compound, space group, system, functional, remark, result, experimental value
SrCaMgP2, Cmc21, -, r2SCAN+rVV10, -, maximum directional lattice thermal conductivity at room temperature from the Boltzmann transport equation with r2SCAN 4.44 W/(m·K), -
orthorhombic NdFeO3, -, -, r2SCAN+U, 4f moments left out, net magnetic moment μ 0.00 μ_B/atom, -
Al2Si4O10(O2), P-1, -, DD-RSH-CAM, -, calculated energy by which the lowest direct gap exceeds the band gap with the DD-RSH-CAM functional 0.00 eV, -
U2Co3Si, P63/mmc, -, DFT (r2SCAN), -, bulk modulus B0 185 GPa, -
CeSnPN, R-3m, -, r2SCAN+rVV10, -, net magnetic moment μ 0.00 μ_B/atom, -
Hf3MoC4, R-3m, -, DFT (r2SCAN), -, "√⟨v_F²⟩ 4.06 10⁵ m/s; plasma frequency along the a axis 2.81 eV; ωp,b 2.81 eV; ħω_p,c 2.85 eV", -
chalcopyrite CuGaTe2, -, temperature: 300, Boltzmann equation in r2SCAN, -, "average κL at room temperature (BTE, r2SCAN) 11.86 W/(m·K); lattice thermal conductivity along the least conductive direction at room temperature (r2SCAN) 11.9 W/(m·K); κL,max/κL,min at room temperature (r2SCAN, BTE) 1.00; mean phonon Γ/ω at room temperature (r2SCAN BTE) 0.99 %; proportion of κL due to wave-like phonon tunnelling at room temperature (Boltzmann equation, r2SCAN) 1.25 %", "thermal conductivity 5.5 W/(m K) (polycrystal, 97% dense, 300 K, absolute steady-state method)"
SrBiBS4, C2/m, -, r2SCAN+rVV10, -, calculated band gap Eg 1.95 eV, -